Computed values

- CrSiTe3 [R-3, #148]: HSE06 hybrid DFT calculated smallest direct band-gap energy Eg,dir 1.28 eV, calculated band-gap energy (incl. SOC) 0.68 eV [experimental value: smallest direct gap = 1.2 eV, band gap = 0.4 eV (layered rhombohedral R-3, single crystal, 300 K, UV-visible absorption)]
- C11H18Cl2N4OZn [P-1]: HSE06 hybrid DFT calculated smallest direct band-gap energy Eg,dir 5.56 eV, calculated band-gap energy (incl. SOC) 5.56 eV
- AST-type SiO2 [Fm-3m, #225]: HSE06 hybrid DFT calculated smallest direct band-gap energy Eg,dir 7.28 eV, calculated band-gap energy (incl. SOC) 7.28 eV [experimental value: SiO2 (P42/mnm): optical gap = 8.75 eV (single crystal, 290 K, optical absorption threshold); SiO2 (phase not stated): band gap = 9.0 eV (300 K)]
- LiCrUS4 [Imma]: HSE06 hybrid DFT calculated smallest direct band-gap energy Eg,dir 1.44 eV
- K2PuCl6 [P-1, #2]: HSE06 hybrid DFT calculated smallest direct band-gap energy Eg,dir 3.02 eV
- pyrochlore Hg2Nb2O7: GW (G0W0@r2SCAN) calculated smallest direct band-gap energy Eg,dir 2.38 eV, renormalisation factor Z at the valence-band maximum 0.73, quasiparticle residue at the bottom of the conduction band 0.81, calculated band-gap energy (incl. SOC) 1.78 eV, calculated direct band gap with SOC 2.34 eV [experimental value: band gap = 1.8 eV]
- ordered K0.2Na0.8H [C2/m, #12]: HSE06 hybrid DFT calculated smallest direct band-gap energy Eg,dir 4.52 eV, calculated band-gap energy (incl. SOC) 4.50 eV
- KPaS3 [R-3, #148]: HSE06 hybrid DFT calculated smallest direct band-gap energy Eg,dir 2.93 eV, calculated band-gap energy (incl. SOC) 2.74 eV, calculated direct band gap with SOC 2.74 eV